First-principles data

CaCN2 [R-3m], +3% shear strain between [0001] and [1-100] by LDA (remark: doubtful) -> conduction-band effective mass 0.58 mₑ
HfMn6Sn6 [P6/mmm], +1.5% uniaxial strain along [0001] by PBEsol -> cell length a 5.302 Å, lattice parameter c 8.946 Å, crystal density 9.305 g/cm3, average distance from each atom to its closest neighbor 2.704 Å, shortest Mn nearest-neighbour distance 2.651 Å, distance from manganese to the furthest atom in its first coordination sphere 2.745 Å [experiment: unstrained HfMn6Sn6 (P6/mmm): a = 5.449, c = 8.977 Å (300 K, neutron powder diffraction)]
SnMgO2 [P4mm], under 6 GPa by PBE+D3(BJ) -> relative volume variation -15.38 %
Ir3CoAl6 [P3m1] by AM05 -> atomic volume 14.9 A^3/atom
LaPd2 [P6/mmm] by PBEsol -> crystal density 8.925 g/cm3, average distance from each atom to its closest neighbor 2.795 Å, cell length a 4.492 Å, lattice parameter c 3.746 Å, Pd-site bond length averaged over the 3 nearest neighbours 2.593 Å
TaBiCa3O7 [I4mm] by LDA (remark: doubtful: it includes the strain energy of another functional's geometry) -> ΔEf -2.73 eV atom⁻¹
Sn2SiC [R3m] by LDA -> ΔEf 0.57 eV atom⁻¹
wurtzite zinc sulfide [P6_3mc], [11-20] axis strained uniaxially by +1.6% by Stillinger-Weber (force field) -> atomic volume 19.8 A^3/atom [experiment: unstrained ZnS (P63mc): volume = 19.81 Å³/atom (diffraction)]
W4TaC5 [P-6m2] by r²SCAN (remark: doubtful: it includes the strain energy of another functional's geometry) -> ΔEf -0.23 eV atom⁻¹
rock-salt lithium bromide by LDA (remark: without LO-TO splitting) -> top zone-centre optical mode 196 cm^-1 [experiment: LiBr (Fm-3m): highest zone-centre phonon = 171 cm⁻¹ (film, 295 K, far-infrared transmission minimum)]
NiCo4Mn5 [P4/mmm] by PBE (remark: doubtful: it includes the strain energy of another functional's geometry) -> ΔEf -0.04 eV atom⁻¹
ordered MgSn0.5Ge0.5O3 [R3], biaxial ε∥ = -2%, (11-20) plane by PBE -> atomic volume 10.4 A^3/atom
MgSrO2 [Pnma] by rigid-ion Morse (force field) -> modulus of rigidity (Hill average) 36.91 GPa, Hill-averaged Young's modulus 94.61 GPa, ω_max(Γ) of the simulation cell 695.4 cm^-1, Poisson's ratio (Voigt–Reuss–Hill average) 0.282, polycrystalline longitudinal sound velocity 5.346 km s⁻¹, speed of sound (shear waves, polycrystal) 2.947 km s⁻¹
ordered In0.5Ga0.5O [P4mm] by LDA -> density of electronic states g(E) within roughly 0.2 eV on either side of the Fermi level 0.255 states/eV per atom, avg. Fermi velocity vF 2.654 10⁵ m/s
Ge2SbGaTe5 [P3m1] by r²SCAN (remark: doubtful) -> density of states at the Fermi level 0.254 states/eV per atom
Pb2Lu2O7 [C2/m] by optB88-vdW (remark: doubtful) -> harmonic mean of the directional hole effective masses 3.490 mₑ
tetradymite-type Sb2SeTe2 [R-3m] by PET-OMAD-S+D3(BJ) (machine-learned potential) -> lowest Γ-point phonon frequency excluding acoustic modes (imaginary reported as negative) 53.32 cm^-1
ordered SrCl0.4Br1.6 [P4/n] by PBEsol -> modulus of rigidity (Hill average) 14.59 GPa, Hill-averaged Young's modulus 37.50 GPa, C11 56.23 GPa, C12 23.45 GPa, C13 18.95 GPa
ordered In0.5Ga0.5Te, isolated sheet by WC -> calculated minimum direct energy gap 1.349 eV
Ti2HfPb3O9 [Cmmm] by PW91 -> calculated minimum direct energy gap 2.138 eV
lithium hexafluorophosphate (LiPF6) [R-3], biaxial ε∥ = +2%, (0001) plane by PBEsol -> atomic volume 10.9 A^3/atom
PtZr3S8 [R-3m], biaxial ε∥ = -3%, (11-20) plane by r²SCAN -> calculated minimum direct energy gap 0.731 eV
4H-SiC [P63mc], -1.6% uniaxial strain along [0001] by Tersoff (force field) (remark: without LO-TO splitting) -> top zone-centre optical mode 1004 cm^-1 [experiment: unstrained SiC (3-layer polytype, F-43m): highest zone-centre phonon = 795 cm⁻¹ (Raman)]
InSbTe3 [Immm] by PBE (remark: doubtful) -> density of electronic states g(E) within roughly 0.2 eV on either side of the Fermi level 0.400 states/eV per atom
Ba2OTe [P3m1], under 1.5 GPa by PBE -> atomic volume 38.1 A^3/atom [experiment: Ba2OTe (P4/nmm) at ambient pressure: volume = 31.49 Å³/atom (200 K, diffraction)]
Al3BAs4 [P-43m] by PBE -> modulus of rigidity (Hill average) 48.86 GPa, Hill-averaged Young's modulus 121.0 GPa, C11 124.6 GPa, C12 53.37 GPa, C44 60.41 GPa
In2Ga3Al3N8 [Pm], Pm order with 53% unlike pairs by LDA (remark: doubtful: it includes the strain energy of another functional's geometry) -> ΔEf -0.88 eV atom⁻¹
hcp rhenium by PBE -> atomic volume 14.9 A^3/atom [experiment: volume = 14.71 Å³/atom (diffraction)]
Al2NP [R-3m] by PBE -> directionally averaged resistivity–mean free path product 13.42 10⁻¹⁶ Ω m², ab-plane ρ × λ 11.47 10⁻¹⁶ Ω m², ρλ figure of merit for c-axis transport 20.31 10⁻¹⁶ Ω m², Poisson's ratio (Voigt–Reuss–Hill average) 0.361, polycrystalline longitudinal sound velocity 7.694 km s⁻¹, speed of sound (shear waves, polycrystal) 3.588 km s⁻¹
lutetium fluoride (LuF3) [P-3m1], under 8 GPa by GW (G0W0@PBE) (remark: doubtful) -> calculated band-gap energy 7.25 eV
Bi2SnTe4, isolated sheet by PBEsol -> average distance from each atom to its closest neighbor 3.080 Å, thickness d from the bottommost to the topmost atom 11.17 Å, cell length a 4.373 Å, Sn-site bond length averaged over the 6 nearest neighbours 3.130 Å
YTaBr7Cl [P1], -2.4% biaxial strain in the (100) plane by PBE+D3(BJ) (remark: doubtful) -> conduction-band effective mass 1.95 mₑ